Simulation summary

GW (G₀W₀@r2SCAN) predicts that In₇P₃As₃Sb (No. 44) has a calculated band gap E_g of 0.50 eV. DFT-PBEsol predicts that LiMgPdSn-type AlCoFeTi has a polycrystalline longitudinal sound velocity of 7.592 km s⁻¹, a transverse elastic wave velocity in the polycrystal of 4.474 km s⁻¹ and a Debye characteristic temperature from elastic data of 648.4 K. MACE-MPA-0 (machine-learned potential) predicts that In7Te (Fm-3m) (-0.75% uniaxial strain along [110]) has a V/N of 28.4 Å^3/atom. MACE-MPA-0 (machine-learned potential) predicts that K2NbCl2Br4 (C2/m) (at 1 GPa) has a V/N of 30.3 Å^3/atom. B3PW91 predicts that LiHg₂AlSe₄ (lithium mercury aluminum selenide) (No. 121) has a calculated smallest direct gap of 1.901 eV. DFT (r2SCAN) predicts that Zr2Sn (P4/nmm) has a K_0 of 105 GPa. DFT (r2SCAN) predicts that intermetallic CaCu₂Al (No. 194) has an a of 4.218 Å, a cell parameter along the c axis of 10.01 Å, a ρ_calc of 4.181 g cm⁻³ and a nearest-neighbor distance averaged over all atoms of 2.568 Å. r2SCAN+D3(BJ) gives C₂₈H₂₄N₂O₄S₄ (No. 2) (pressure: 1.5 GPa) a V/N of 9.2 Å^3/atom. Measurements on C28H24N2O4S4 (P-1) at ambient pressure find a volume of 10.78 Å³/atom (296 K, diffraction). DFT (r2SCAN) gives rhombohedral BiBaO₃ (-1% uniaxial strain parallel to [0001]) an energy relative to the unstrained structure of 0.788 meV/atom and a uniaxial stress (tension positive) of -1.326 GPa. DFT (r2SCAN) gives BaSr2MgAs2O (I4mm) a ΔE_f of -1.60 eV/atom. DFT (r2SCAN) gives SnLi₂GeSe₄ (No. 8) a m_e* of 0.44 m_e. WC predicts that intermetallic ZrPdAuTl (No. 216) has a DOS within ~0.2 eV of E_F of 0.430 states/eV per atom and an average v_F of 6.107 10⁵ m/s.